Ti2AsPCl2 (Pm), sheet, 1 layer; PBE+D3(BJ); ⟨dNN⟩: 2.454 Å; separation of the outermost nuclei along the surface normal: 3.100 Å; lattice constant a: 3.440 Å; unit-cell parameter b: 5.957 Å
Ca3S2Se (11-20) (P-6m2), d_slab = 4.0 Å; LDA; calculated band gap Eg: 2.66 eV
monoclinic CuF2; PBE; lattice constant a: 3.356 Å; unit-cell parameter b: 4.690 Å; lattice parameter c: 5.398 Å; density: 4.602 g/cm3; ⟨dNN⟩: 1.926 Å; conventional unit cell angle β: 120.4 °; vs lab value: a = 3.294, b = 4.568, c = 5.358 Å (4.2 K, neutron powder diffraction, on the paper's own axes), density 4.85 g/cm³
SnGeSSe, free-standing 2D crystal; HSE06 (remark: doubtful: the step to a band edge, which was taken from another method's bands, may not hold here); E_vac − E_VBM: 4.65 eV